1. (001)-oriented thallium metaperiodate surface in No. 88, 12.6 Å film: PET-MAD-S 1.6 (machine-learned potential) surface energy 0.20 J/m2
2. (100)-oriented NbW₄ surface in No. 12, 6.5 Å film: PBEsol+DMFT largest paramagnetic-state d-shell local moment at long times 0.040 μ_B, largest instantaneous d-shell magnetic moment 1.684 μ_B, quasi-particle mass in units of the bare band mass 1.006
3. (110)-oriented CaY₂Au₃ surface in No. 123, 10.1 Å film: PBEsol calculated energy gap 0.00 eV
4. Mn₂HfWO₈ in No. 65: r²SCAN (remark: not the ground state) m_h* (harmonic average over directions) 0.677 m_0, largest local magnetic moment (spin contribution) 3.463 μ_B
5. Mg6GaSn in P4/mmm, neutral C interstitial, 32-atom cell, from the pure elements: SCAN+rVV10 (remark: doubtful: it includes the strain energy of another functional's geometry) formation energy E_f 0.33 eV
6. CuAg₃Zn₂Ge₂Se₈ in No. 5: r²SCAN avg. distance from Ag to its 4 NNs 2.610 angstrom, avg. distance from Cu to its 4 NNs 2.430 angstrom
7. Rb2AgNbS4, (010) film, about 14 Å thick: HSE06 electron affinity 2.83 eV
8. IrCoNi2Al4 in I4mm, neutral Al vacancy (site 1 of 2), 32-atom cell: r²SCAN average nearest-neighbor outward relaxation at the defect site -0.035 angstrom, greatest distance moved by any host atom 0.115 angstrom
9. SrAgCuSi₂ in No. 119, Pt_Ag, 1 in 5: LDA electronic density of states near the Fermi level (within about 0.4 eV) 0.349 states/eV per atom
10. CuInGa3 in P21/m: PBEsol ΔE_f -0.03 eV per atom
11. (100)-oriented Rh₃Ni₇ surface in No. 12, 12.7 Å film: PBEsol work function 4.57 eV
12. (100)-oriented ordered Sr₀.₅Ca₀.₅Te₂ surface in No. 125, 13.7 Å film: LDA (remark: doubtful: it includes the strain energy of another functional's geometry) surface energy 0.59 J/m2
13. (101̄0)-oriented MgSc₂Hf surface in No. 166, 9.2 Å film: optPBE-vdW electronic density of states near the Fermi level (within about 0.2 eV) 1.427 states/eV per atom
14. Hf₃RhPd₂Al₃, film with its surfaces parallel to the (101̄0) planes, about 12 Å thick (on the ordered crystal's own axes), with Ag for the outermost Pd: r²SCAN work function 3.95 eV
15. (100)-oriented ordered PbSe₀.₅Te₀.₅ surface in No. 59, 13.3 Å film: r²SCAN electron affinity 3.80 eV
16. Ru4Co9Cu in P3m1: r²SCAN (remark: doubtful: it includes the strain energy of another functional's geometry) ΔE_f 0.18 eV per atom
17. Zr₃AlC in No. 63, Hf_Zr (15-fold site), 1 in 18: PBEsol energy of substitution 0.01 eV
18. (110)-oriented BaAs₃ surface in No. 14, 9.9 Å film: LDA (remark: doubtful: it includes the strain energy of another functional's geometry) surface energy 0.51 J/m2
19. TaPt in P4/mmm, (110) surface, 17.8 Å film: PBEsol work function 4.58 eV
20. Ba₂Au₄Sn₃Sb in No. 21, Ag_Au (site 1 of 3), 1 in 12: HSE06 energy of substitution 0.40 eV
21. Mn2CoNi in I-4m2, (100) surface, 7.0 Å film: r²SCAN (remark: doubtful) work function 3.99 eV
22. NpCo₂ in No. 227, La_Np, 25% La: PBEsol lattice parameter a 6.892 angstrom, ⟨d⟩ from the doped site to its 16 NNs 2.934 angstrom, ΔV_atom/V_atom 4.140 %
23. thorium disulphide in No. 225: PBEsol+SOC volume per atom 23.9 Å³/atom; vs experiment: ThS2 (Pnma): volume 22.29 Å³/atom (diffraction)
24. NiCu3 in R-3m: HSE06 calculated energy gap 0.00 eV; vs experiment: Cu0.75Ni0.25 (alloy, Fm-3m): band gap 0 eV (metallic, no gap)